Computed values

Task: estimate the DFT (PBE) result for Ti<sub>2</sub>ZrMoC<sub>4</sub> (space group C2/m, No. 12) ((001) biaxial strain, ε = -0.5%).
Answer: computed VBM–CBM gap 0.00 eV

Task: estimate the DFT (PBE) result for Pb2GeSn (space group P-6m2).
Answer: computed VBM–CBM gap 0.00 eV

Q: What does GW (G0W0 from PBE) give for LaAgO<sub>2</sub> (space group P6<sub>3</sub>/mmc, No. 194)?
A: The computed VBM–CBM gap is 4.14 eV.

Task: estimate the PBE0@PBE result for ordered W<sub>0.25</sub>Mo<sub>0.75</sub>Se<sub>0.25</sub>Te<sub>1.75</sub> (space group P3m1, No. 156) (+1.5% (0001) biaxial strain, out-of-plane dimension fixed).
Answer: computed VBM–CBM gap 1.50 eV

Task: estimate the HSE06@PBE result for InAl<sub>5</sub>N<sub>6</sub> (space group Cm, No. 8) ((100) biaxial strain, ε = +1.2%).
Answer: computed VBM–CBM gap 3.88 eV

Q: What does DFT (PBE) give for ordered Ta<sub>0.5</sub>Nb<sub>0.5</sub>N (space group Imm2, No. 44)?
A: The computed VBM–CBM gap is 0.42 eV.

Task: estimate the HSEsol result for Ge2Sb2Se5 (space group Cm) (-0.8% biaxial strain in the (010) plane).
Answer: computed VBM–CBM gap 0.15 eV

Task: estimate the r2SCAN meta-GGA result for an ultrathin sheet of ZnSnBr<sub>6</sub> (ε<sub>biax</sub> = +2% in plane).
Answer: computed VBM–CBM gap 2.48 eV

Task: estimate the HSE06 hybrid DFT result for HfSiS (space group P4/nmm, No. 129).
Answer: computed VBM–CBM gap 0.00 eV
Experiment gives it a band gap of 0 eV (PbFCl-type tetragonal, metallic, no gap).

Task: estimate the HSE06 hybrid DFT result for ordered W<sub>0.5</sub>Mo<sub>0.5</sub>SSe (space group Pm, No. 6).
Answer: computed VBM–CBM gap 1.21 eV
In the lab, W0.5Mo0.5SSe (alloy, P63/mmc) shows an optical gap of 1.74 eV (nanostructure, UV-Vis absorbance).

Q: What does GW (G0W0 from PBE) give for trigonal GST-225?
A: The computed VBM–CBM gap is 0.35 eV.
Experiment gives it an optical gap of 0.5 eV (hexagonal).

Q: What does HSE06@PBE give for cubic boron arsenide?
A: The computed VBM–CBM gap is 1.86 eV.
In the lab, it shows a band gap of 1.82 eV (zincblende).

Task: estimate the HSE06 hybrid DFT result for CrSi2 (space group P6422) (-0.75% biaxial strain in the (0001) plane).
Answer: computed VBM–CBM gap 1.42 eV
Experiment gives unstrained CrSi2 (C40, P6222) a band gap of 0.35 eV (thermal gap, resistivity and Hall effect).

Task: estimate the HSEsol result for ordered PbZr<sub>0.5</sub>Hf<sub>0.5</sub>O<sub>3</sub> (space group P4mm, No. 99) (cell parameters taken from Pb<sub>2</sub>ZrTiO<sub>6</sub>).
Answer: computed VBM–CBM gap 3.15 eV

Task: estimate the PBE+D3 result for MgSn3O4 (space group Cm).
Answer: computed VBM–CBM gap 1.23 eV

Task: estimate the r2SCAN meta-GGA result for Hf<sub>3</sub>NbO<sub>8</sub> (space group Cmmm, No. 65).
Answer: computed VBM–CBM gap 0.00 eV

Q: What does DFT (PBE) give for Zr<sub>2</sub>CN (space group C2/m, No. 12) ((001) biaxial strain, ε = +3.6%)?
A: The computed VBM–CBM gap is 0.00 eV.

Q: What does r²SCAN+D3(BJ) give for a two-dimensional crystal of Sb2SSeTe (+3% in-plane biaxial strain)?
A: The computed VBM–CBM gap is 0.84 eV.

Task: estimate the PBEsol+SOC result for InBAl<sub>2</sub>Sb<sub>4</sub> (space group Pm, No. 6).
Answer: computed VBM–CBM gap 0.00 eV

Q: What does HSEsol give for cubic rubidium hexafluoromanganate(IV) ((111) biaxial strain, ε = +1.6%)?
A: The computed VBM–CBM gap is 5.57 eV.

Task: estimate the HSE06@PBE result for ordered Mg<sub>0.5</sub>Zn<sub>0.5</sub>O (space group Pmn2<sub>1</sub>, No. 31) ((001) biaxial strain, ε = +1.6%).
Answer: computed VBM–CBM gap 3.52 eV
Measurements on Mg0.5Zn0.5O (alloy) find a band gap of 4.5 eV (film, metastable solid solution).

Task: estimate the DFT (PBE) result for L12 FePt<sub>3</sub> (space group Pm-3m, No. 221) (remark: not the ground state).
Answer: computed VBM–CBM gap 0.00 eV

Q: What does GW (G0W0 from PBE) give for ordered Al<sub>2</sub>P<sub>0.5</sub>Sb<sub>0.5</sub>Bi (space group Pmm2, No. 25)?
A: The computed VBM–CBM gap is 0.75 eV.

Task: estimate the HSE06@PBE result for Ge5SiN8 (space group F-43m) (-3% biaxial strain in the (001) plane, other dimensions held).
Answer: computed VBM–CBM gap 3.09 eV

Q: What does optB86b-vdW give for B<sub>2</sub>NP (space group P-6m2, No. 187)?
A: The computed VBM–CBM gap is 0.50 eV.

Task: estimate the GW (G0W0 from PBE) result for Nowotny–Juza lithium zinc phosphide (uniaxially strained by +0.75% along [110]).
Answer: computed VBM–CBM gap 1.75 eV
When unstrained LiZnP (F-43m) is measured, the band gap is 2.04 eV (direct).

Q: What does MS2 give for Pt<sub>4</sub>Pd<sub>2</sub>GeSi<sub>2</sub> (space group Immm, No. 71) (uniaxially strained by -1.5% along [010])?
A: The computed VBM–CBM gap is 0.00 eV.

Task: estimate the HSE06 hybrid DFT result for ordered Sn<sub>0.2</sub>Ge<sub>0.8</sub>Te (space group I4/mmm, No. 139).
Answer: computed VBM–CBM gap 0.32 eV

Q: What does HSE06+D3(BJ) give for In<sub>2</sub>GaNAs<sub>2</sub> (space group P3m1, No. 156)?
A: The computed VBM–CBM gap is 0.00 eV.

Q: What does PBE+D3(BJ) give for PtNiTe<sub>2</sub> (space group R3m, No. 160) ((0001) biaxial strain, ε = +0.5%)?
A: The computed VBM–CBM gap is 0.00 eV.

Q: What does HSE06@PBE give for wurtzite AlN (space group P63mc)?
A: The computed VBM–CBM gap is 5.39 eV.
As measured, it has a band gap of 6.2 eV (adamantine, 300 K).

Q: What does DFT-LDA give for In<sub>2</sub>AlAs<sub>3</sub> (space group I-4m2, No. 119) (uniaxially strained by -2% along [110]) (remark: doubtful: the gap is so narrow that the bands may be crossed or inverted)?
A: The computed VBM–CBM gap is 0.03 eV.